Calculated properties

- CuSiO3 (Pmma), start: r²SCAN: G0W0 from r2SCAN band gap by G0W0 from r2SCAN 4.80 eV, least direct gap within one spin by G0W0 from r2SCAN 5.12 eV, splitting of the conduction edge between the spins by G0W0 from r2SCAN 0.00 eV, splitting of the valence edge between the spins by G0W0 from r2SCAN 0.00 eV; vs experimental value: CuSiO3 (dehydrated dioptase, R-3): band gap = 3.52 eV (powder, 300 K, UV-VIS reflectance)
- monoclinic ordered AlAs0.8P0.2 (C2, monoclinic): r2SCAN+rVV10 volume 22.2 Å³ per atom
- hexagonal copper iron rhodium oxide Cu2FeRh3O7 (P6_3/mmc, hexagonal): r2SCAN+U gain of the lowest order found, collinear or not, over the try's own 19.9 meV per magnetic atom, gain of a non-collinear order with the crystal held 24.5 meV per magnetic atom, angle between the nearest spins that lie on no one line 120 °, gain of a non-collinear order over the lowest collinear one 19.9 meV per magnetic atom, gain of a non-coplanar order over the lowest flat or collinear one 0.0 meV per magnetic atom, magnetisation with spins free to turn 0.00 T
- Sr2AlSbO5 (Pna21): r²SCAN magnetic moment 0.00 μB per atom
- LuMnAl (Imma): r²SCAN density 7.50 g/cm³, cohesive energy 4.10 eV/atom, states at Fermi level 0.716 per eV per atom
- monoclinic barium manganese oxide BaMnO2 (C2/c, monoclinic): r²SCAN magnetic moment 0.00 μB per atom
- tetragonal zinc tin selenide Zn3SnSe5 (P-42_1m, tetragonal): r2SCAN+rVV10 volume 24.6 Å³ per atom
- tetragonal lanthanum manganese rhodium oxide LaMnRhO4 (P4/nmm, tetragonal): r2SCAN+U density 6.72 g/cm³, energy above competing phases 228 meV/atom, states at Fermi level 0.24 per eV per atom
- Ir6In2B (Fm-3m): r²SCAN bulk modulus 270 GPa
- hexagonal cobalt palladium carbide Co6Pd3C (P6_3/mmc, hexagonal): r²SCAN bulk modulus 170 GPa
- orthorhombic aluminum silicide Al2Si (Imma, orthorhombic): r²SCAN volume 17.4 Å³ per atom
- tetragonal potassium nickel cobalt selenide KNiCoSe2 (I-4m2, tetragonal): PBEsol largest atomic moment 1.53 μB, magnetisation 0.00 T, size of the spin polarisation at Fermi level 0.00 %, lead of parallel spins over the best other order -13 meV per magnetic atom